DFT results

- Sc2CdTe4 (No. 82): SevenNet-l3i5 (machine-learned potential) heat of formation -0.83 eV per atom
- orthorhombic MgGeN2 (No. 33), under biaxial strain of +3% in the (100) plane, other dimensions fixed: HSE06@PBE calculated direct band gap 3.807 eV; vs experimental value: MgGeN2 (Pna21): band gap 4.28 eV (film, optical transmittance)